r2SCAN run on BiMnO3 (C2/c) finished: maximum local magnetic moment = 3.80 Bohr magnetons, volume magnetization μ_0M = 0.76 T, magnitude of the spin polarisation P at the Fermi energy = 100 %, energy gain of the FM state over the most stable alternative spin configuration = 50 meV per magnetic atom [measured: net moment 0.78 μB/atom (at 5 K); BiMnO3 (monoclinic perovskite, C2): ordered moment 3.2 μB (for Mn, 20 K, neutron powder diffraction)]
HSE06 run on VMoO5 (P4/nmm, tetragonal) finished: calculated band-gap energy = 3.3 eV [measured: VMoO5 (P4/n): optical gap 0.9 eV (direct allowed plot, lower of two edges, photoacoustic spectroscopy)]